Calculated properties

Crystal  Symmetry  System  Theory  Remark  Result  lab value
ordered Al0.5Sc0.25In0.25N  P2/m  +0.8% axial strain in the [001] direction  SCAN  -  V/N 10.1 Å^3/atom  -
RbS4I  F-43m  -  GGA-PBE  -  ρ_calc 2.453 g/cc; a 9.734 Å  -
Fe2PtPd  P4/mmm  AFM, alternating (100) planes  GGA-PBE  -  V/N 13.9 Å^3/atom  -
TiSnSe4  P3m1  -  PBE+D3(BJ)  without LO-TO splitting  ω_max(Γ) 271 cm^-1  -
M'-type YTaO4  -  initialized in the P2/c phase  HSE06@PBE  -  calculated bandgap energy 5.93 eV  optical gap = 5.1 eV (at an unstated temperature, from absorption and luminescence, on a powder)
M′-NdTaO4  -  biaxial ε∥ = +2%, (010) plane  GGA-PBEsol  -  a 5.312 Å; lattice constant b 5.431 Å; lattice parameter c 5.491 Å; ρ_calc 8.221 g/cc; mean nearest-neighbour distance 2.009 Å; minimum first-shell distance around Ta 1.883 Å  NdTaO4 (P2/c): a = 5.244, b = 5.597, c = 5.428 Å (X-ray diffraction, on the paper's own axes)
Co2PtNiGe8  C2/m  +1.6% biaxial strain in the (001) plane  r²SCAN  -  a 13.64 Å; lattice constant b 4.101 Å; lattice parameter c 6.894 Å; ρ_calc 8.342 g/cc; mean nearest-neighbour distance 2.440 Å; minimum first-shell distance around Pt 2.565 Å  -
Cs2CuGaI6  Fm-3m  -  GGA-PBE  without LO-TO splitting  ω_max(Γ) 111 cm^-1  -